Crystal  Space group  Case  Theory  Remark  Volume per atom [Å^3/atom]  observed
Ag4AuSn  C2  -2.4% uniaxial strain along [001]  PBEsol  -  17.5  -
Cu2CdGeS2Se2  Fmm2  -3.6% biaxial strain in the (001) plane  PET-OMAD-S (machine-learned potential)  -  20.4  -
monoclinic In5PN2Sb2  C2/m, monoclinic  -  PET-OMat-S (machine-learned potential)  -  21.1  -
K2SrCd2S4  C2/m  -  MACE-MPA-0 (machine-learned potential)  -  28.6  -
Au2HgSiTe4  I-42m  -  PBEsol+U  -  30.2  -
cubic Ba2RuInO6  Fm-3m, cubic  +0.5% isotropic strain within the (111) plane  PBEsol  not the ground state  13.7  unstrained Ba2RuInO6 (P-3m1): volume = 14.34 Å³/atom (diffraction)
B3N2P  P3m1  -  rev-vdW-DF2  -  7.8  -
Ti3Ru4Al  R-3m  -  r2SCAN  -  14.1  -
monoclinic Y2ScPt6Pd3  C2/m, monoclinic  -  r²SCAN+SOC  -  16.7  -
monoclinic ordered BaAuAgSn0.5Ge1.5  C2, monoclinic  -  PET-OMat-S (machine-learned potential)  -  24.6  -
cubic TaMoZn4  F-43m, cubic  -  revTPSS  -  13.6  -
cubic PdAg3  Pm-3m, cubic  -  rMS-RPBEl  -  16.6  -
WC-type MoN  P-6m2  -  PET-OMat-S (machine-learned potential)  -  10.2  MoN (P63mc): volume = 10.01 Å³/atom (diffraction)
B-tantala  C2/c, monoclinic  -1% isotropic strain within the (001) plane  PET-OMAD-S (machine-learned potential)  -  11.8  unstrained Ta2O5 (Pmmm): volume = 12.73 Å³/atom (diffraction)
tetragonal Y4AgZn  P4/mmm, tetragonal  -  MACE-MPA-0 (machine-learned potential)  -  27.1  -
orthorhombic ordered Mg0.5Zn0.5S0.5Se0.5  Pmm2, orthorhombic  -  HSE12  -  22.8  -